DFT results

Cs2NaTbCl6 (Fm-3m); r2SCAN+rVV10; average volume per atom: 30.3 Å^3/atom
Fe₂NiGa (P4/mmm, no. 123); r2SCAN meta-GGA; average volume per atom: 11.9 Å^3/atom [expt.: Fe2NiGa (Fm-3m): volume 12.07 Å³/atom (diffraction)]
ZrNb₄S₈ (P6₃/mmc, no. 194); r2SCAN meta-GGA; average volume per atom: 19.3 Å^3/atom
C6H12F6O8S4Sr (C2/c); r2SCAN+rVV10; average volume per atom: 11.1 Å^3/atom [expt.: volume 12.12 Å³/atom (143 K, diffraction)]
Cu₆ZnSn (P-6m2, no. 187); r2SCAN meta-GGA; average volume per atom: 13.0 Å^3/atom
Pt₅Cu₄Al (P4/mmm, no. 123); r2SCAN meta-GGA; average volume per atom: 13.5 Å^3/atom
TlCr(SO₄)₂ (P-3, no. 147); r2SCAN+U; average volume per atom: 13.9 Å^3/atom
hexagonal K₃Bi (P6₃/mmc, no. 194); r2SCAN+rVV10; average volume per atom: 44.1 Å^3/atom [expt.: volume 45.17 Å³/atom (diffraction)]